DFT results

[SevenNet-0+D3(BJ) (machine-learned potential)] ordered Sn0.25Si0.75O2 (P2): average volume per atom = 8.8 Å³/atom
[PBEsol] MgSiO3 perovskite(100) surface, 9.9 Å film: surface energy γ = 1.58 J/m2
[PBE+D3(BJ)] 2H-WSSe (P6_3mc), free-standing 2D crystal, 3 layers (remark: doubtful): VBM depth below vacuum = 3.65 eV
[PBE] Zr4AuP(101) surface (P4/mcc), 6.2 Å film: average DOS within approximately ±0.2 eV of the Fermi level = 1.144 states/eV per atom
[PBE+D3(BJ)] W2V2S5Te3 (Cm) (remark: doubtful): average DOS within approximately ±0.4 eV of the Fermi level = 0.473 states/eV per atom
[r2SCAN] Ru2FeSi (Fm-3m), (110) surface, 8.3 Å film: average DOS within approximately ±0.2 eV of the Fermi level = 0.731 states/eV per atom, spin polarisation of the electronic states near the Fermi level = 23.27 %, largest local magnetic moment (spin contribution) = 3.287 μ_B
[PBE+D3] delta-H4NBr: average volume per atom = 10.4 Å³/atom [observed: volume 10.67 Å³/atom (diffraction)]
[r2SCAN] Ga2Al2N3P (P3m1): average DOS within approximately ±0.4 eV of the Fermi level = 0.050 states/eV per atom
[r2SCAN+D4] alpha-quartz SiO2(0001) surface (P3_221), 9.1 Å film: E_vac − E_CBM = 4.29 eV [observed: SiO2 (amorphous): electron affinity 0.9 eV (298 K)]
[r2SCAN] NaYS2 (R-3m), (11-20) surface, 3.9 Å film: VBM depth below vacuum = 5.85 eV
[PBEsol] TiNbW2Al12 (I4/mmm): average DOS within approximately ±0.4 eV of the Fermi level = 0.322 states/eV per atom
[PBE] TiNbO4(100) surface (Cmmm), 6.7 Å film: calculated band gap E_g = 0.00 eV
[LDA] Hf3TaS3Se5, Cl replacing S (Cl(S)) (site 3 of 3) in a sheet, 16.7% Cl: thickness between the outermost atoms = 3.283 Å, avg. dopant–NN distance (3 neighbors) = 2.592 Å, relative change in area per atom = -0.372 %
[SevenNet-0 (machine-learned potential)] hcp Ni(0001) surface (P6_3/mmc), 18.4 Å film: surface energy γ = 1.67 J/m2 [observed: Ni (Fm-3m): mean surface energy 2.385 J/m² (high temperature, printed temperature unit doubtful)]
[PBE] TaNbCN (P3m1), (11-20) surface, 7.5 Å film: work function φ = 4.19 eV
[r2SCAN+D3(BJ)] ordered W0.5Mo0.5Se2 (C2/m), free-standing 2D crystal, 1 layer: electron effective mass = 0.43 mₑ
[HSE06@PBE] SnGeS2Se2 (Pm): calculated band gap E_g = 0.88 eV
[PBE] WAl4 (P1), Si replacing Al (Si(Al)) (site 7 of 7), 1 in 24: substitution energy = -0.04 eV
[PET-OMAD-S (machine-learned potential)] Ta2Nb4N3 (C2/m): average volume per atom = 13.2 Å³/atom
[PBE+D3(BJ)] ordered In0.375Ga0.625Se (Cm), free-standing 2D crystal, 2 layers: energy of cleavage = 0.32 J/m2
[BLYP] In2Ga2AlSb5(11-20) surface (R3m), 4.5 Å film: E_vac − E_CBM = 3.28 eV
[SevenNet-l3i5 (machine-learned potential)] GeSi3 (P3m1), P substituting for Si (site 8 of 9), 1 in 27: substitution energy = 0.17 eV
[PET-OMat-S (machine-learned potential)] TaRuN (P4/nmm): average volume per atom = 12.2 Å³/atom
[rev-vdW-DF2] NbWSe3Te (P3m1): average DOS within approximately ±0.4 eV of the Fermi level = 0.497 states/eV per atom